BaAuSb (P63/mmc): calculated and measured properties

Lattice constant a
- calculated, GGA-PBEsol: 4.745 Å
- calculated, r²SCAN: 4.8 Å
- expt.: 4.746 Å (293 K, diffraction)
- expt.: 4.75 Å (synchrotron powder X-ray diffraction)
- expt.: 4.746 Å (diffraction)

Volume
- calculated, GGA-PBE: 31.83 Å³/atom
- calculated, HSE: 31.17 Å³/atom
- calculated, GGA-PBEsol: 30.01 Å³/atom
- calculated, PET-OMAD-S (machine-learned potential): 30.11 Å³/atom
- calculated, r2SCAN+rVV10: 30.66 Å³/atom
- calculated, r²SCAN: 31.33 Å³/atom
- calculated, DFT-LDA: 29.23 Å³/atom
- calculated, optB86b-vdW: 30.59 Å³/atom
- expt.: 30.26 Å³/atom (293 K, diffraction)
- expt.: 30.23 Å³/atom (diffraction)

Lattice constant c
- calculated, r²SCAN: 9.418 Å
- calculated, GGA-PBEsol: 9.22 Å
- expt.: 9.298 Å (diffraction)
- expt.: 9.327 Å (synchrotron powder X-ray diffraction)
- expt.: 9.307 Å (293 K, diffraction)